DFT results

r2SCAN+D4 run on LaVI5O16 in P21/c finished: net magnetic moment = 0.04 μB/atom
r2SCAN+D3 run on tetragonal CsAuI3 perovskite finished: volume = 41.2 Å³/atom; vs measured: volume = 41.49 Å³/atom (297 K, diffraction)
rVV10 run on K2EuGeSe5 in P21/c finished: volume = 29.5 Å³/atom; vs measured: volume = 29.22 Å³/atom (167 K, diffraction)
vdW-DF3-opt2 run on Mo3Sb7 in Im-3m finished: lattice constant a = 9.619 Å; vs measured: a = 9.591 Å (Ir3Ge7 type)
AM05 run on perovskite KCuF3 in I4/mcm finished: volume = 13.5 Å³/atom; vs measured: volume = 13.48 Å³/atom (diffraction)
revPBE run on Na2W2O7 in Cmce finished: formation energy = -2.09 eV/atom; vs measured: formation enthalpy = -2485 kJ/mol
OFR2 run on YbAgGe in P-62m finished: bulk modulus = 82 GPa
DFT (PBEsol) run on D03 Fe3Si finished: volume = 10.6 Å³/atom; vs measured: volume = 11.24 Å³/atom (diffraction)
revPBE+D3 run on sillenite Bi12GeO20 (remark: of the electrons alone, at long wavelengths) finished: refractive index = 2.53, birefringence = 0.000; vs measured: refractive index = 2.55
BLYP run on cubic GaSb finished: isotropic shear modulus = 26.5 GPa, isotropic Young's modulus = 63.7 GPa, isotropic Poisson's ratio = 0.201, elastic constant C11 = 61.1 GPa, elastic constant C12 = 22.7 GPa, elastic constant C13 = 22.7 GPa; vs measured: shear modulus = 34.2 GPa (isotropic average of measured elastic constants), Young's modulus = 76 GPa (sphalerite), Poisson's ratio = 0.3 (sphalerite), C11 = 88.34 GPa (single crystal, 300 K), C12 = 40.3 GPa (at 298 K, from ultrasonic wave velocities)
r2SCAN+D4 run on rutile SnO2 in P42/mnm finished: bulk modulus = 211 GPa; vs measured: bulk modulus = 212.3 GPa (rutile)
SCAN run on Mn3Sn in P63/mmc finished: isotropic shear modulus = 48.2 GPa, isotropic Young's modulus = 107 GPa, isotropic Poisson's ratio = 0.107
hybrid DFT (HSE06) run on PrRu4P12 in Im-3 finished: elastic constant C33 = 334 GPa, elastic constant C44 = 118 GPa, elastic constant C66 = 118 GPa
vdW-DF3-opt2 run on A15 V3Ir finished: volume = 13.4 Å³/atom; vs measured: volume = 13.70 Å³/atom (diffraction)
r2SCAN+D4 run on Heusler Co2TiSn finished: lattice constant a = 6.040 Å; vs measured: a = 6.073 Å (298 K)
G₀W₀@r2SCAN, plus r2SCAN's shift by spin-orbit coupling run on orthorhombic LiGaS2, geometry optimized with r2SCAN finished: computed band gap = 4.89 eV; vs measured: band gap = 4.15 eV (orthorhombic Pna21, single crystal, optical absorption)